Calculated properties

Q: What does r2SCAN give for the sodium barium boride Na23Ba6B30 (Pmmm)?
A: The formation energy is -0.27 eV atom⁻¹.

Q: What does r2SCAN give for AuI2K5O2 (Pbam)?
A: The formation energy is -1.41 eV atom⁻¹.

Q: What does r2SCAN give for K2SiP2 (Ibam)?
A: The formation energy is -0.62 eV atom⁻¹.

Task: estimate the r2SCAN+rVV10 result for the Ba-Zn-Bi compound Ba2Zn3Bi4 (P4mm).
Answer: formation energy -0.53 eV atom⁻¹

Task: estimate the r2SCANh result for Li2SnCl6 (P-31m).
Answer: formation energy -1.52 eV atom⁻¹

Q: What does r2SCAN+rVV10 give for LiCaSi (P-6m2)?
A: The formation energy is -0.38 eV atom⁻¹.

Task: estimate the HSE06 result for BrHgLiSe (Pmm2).
Answer: formation energy -0.97 eV atom⁻¹

Task: estimate the r2SCAN+D4 result for NO3PZr (Cc).
Answer: formation energy -2.64 eV atom⁻¹

Q: What does r2SCAN give for the Fe-Zn-Al compound Fe3ZnAl2 (C2/m)?
A: The formation energy is -0.18 eV atom⁻¹.

Task: estimate the r2SCAN+D4 result for the tantalum niobium selenide TaNbSe (P4/nmm).
Answer: formation energy -0.62 eV atom⁻¹

Task: estimate the HSE06 result for the potassium copper tin selenide KCuSnSe3 (P2221).
Answer: formation energy -0.66 eV atom⁻¹

Task: estimate the r2SCAN+rVV10 result for the sodium copper niobium sulfide NaCu2NbS4 (P-42m).
Answer: formation energy -0.86 eV atom⁻¹

Q: What does r2SCAN+rVV10 give for Cl4HgI2Tl4 (P4/mnc)?
A: The formation energy is -0.94 eV atom⁻¹.

Q: What does vdW-DF3-opt2 give for BiITe (P3m1)?
A: The formation energy is -0.35 eV atom⁻¹.
Experiment gives it a formation enthalpy of -82.58 kJ/mol (298 K, EMF data of Aliev and Babanly 2008).

Q: What does r2SCAN give for the calcium nickel titanium oxide Ca2NiTiO6 (C2/m)?
A: The formation energy is -2.64 eV atom⁻¹.

Task: estimate the r2SCAN+rVV10 result for LiS7SiY3 (P63).
Answer: formation energy -1.95 eV atom⁻¹